compound & space group & case & functional & remark & result & observed \\
\hline
FrCs$_2$I$_3$F$_6$ & C2/m & - & HSE & - & computed lowest direct band-gap energy E$_{dir}$ 4.247 eV & - \\
Ti$_3$Sb & Pm$\bar{3}$m & - & rev-vdW-DF2 & - & ΔH$_f$ -0.35 eV/atom & - \\
In2CdF4 & I4/mmm & - & DFT-LDA & doubtful & orientationally averaged electronic relative permittivity ε$_r$,∞ 8.311; zero-frequency electronic refractive index (directional average) 2.883 & - \\
CaVMnP$_2$ & I$\bar{4}$m2 & - & MACE-MPA-0 (machine-learned potential) & doubtful: it relaxed to a cell whose proportions differ from the given one's by over 8% & C$_{44}$ 26.34 GPa; polycrystalline Poisson's ratio ν (Hill average) 0.270; longitudinal acoustic velocity (polycrystalline average) 4.682 km/s; transverse sound velocity v$_t$ of the polycrystalline aggregate 2.627 km/s; Debye temperature (elastic) 341.1 K & - \\
ZrV2C2 & R-3m & - & GGA-PBEsol & - & mean atomic volume 11.6 Å3/atom & - \\
stranskiite (CuZn$_2$As$_2$O$_8$) & - & - & GGA-PBEsol & - & mean atomic volume 12.0 Å3/atom & volume 12.06 Å³/atom (diffraction) \\
Ti$_2$Al$_3$ & P4/m & - & r²SCAN & - & electronic density of states near the Fermi level (within about 0.2 eV) 0.571 states/eV per atom & - \\
ZrCu2In & Pmmm & - & HISS & - & mean atomic volume 16.9 Å3/atom & ZrCu2In (Fm-3m): volume 16.15 Å³/atom (diffraction) \\
NbRhCo2Ni2 & Imm2 & - & HSE & doubtful: the run may have ended in a false, metastable or unconverged electronic or spin state & electronic density of states near the Fermi level (within about 0.4 eV) 0.335 states/eV per atom; spin polarization around the Fermi energy -10.95 %; maximum zone-centre phonon frequency ω$_{max}$ of the modelled cell 407.9 cm⁻¹; maximum spin magnetic moment on a single atom 2.203 μB & - \\
Mn3Pt2 & P4/mmm & -1% uniaxial strain along [100] & GGA-PBEsol & not the ground state; doubtful & mean atomic volume 13.6 Å3/atom & - \\
rutile SnO$_2$ & P4$_2$/mnm & (100) biaxial strain, ε$_∥$ = +1.5%, ε$_⊥$ = 0 & OFR2 & - & computed E$_g$ 0.71 eV & unstrained SnO2 (tetragonal, P42/mnm): band gap 3.6 eV \\
KNa3Te2 & P-4m2 & on the lattice of KNa3Se2 & DFT-LDA & - & computed E$_g$ 2.38 eV & - \\
VCrNi$_8$ & P4/m & - & HSE & - & lowest zone-center optical phonon frequency (negative if imaginary) 142.3 cm⁻¹ & - \\
CaRhZn$_2$ & R3m & - & r²SCAN & - & mean atomic volume 20.3 Å3/atom & - \\
Y$_3$ScAu$_4$ & P4/mmm & - & GGA-PBEsol & - & lowest zone-center optical phonon frequency (negative if imaginary) 39.33 cm⁻¹ & - \\
Cd$_2$P$_2$O$_7$ & C2/m & cell parameters taken from Co$_2$P$_2$O$_7$ & GGA-PBEsol & - & lowest zone-center optical phonon frequency (negative if imaginary) -75.41 cm⁻¹ & - \\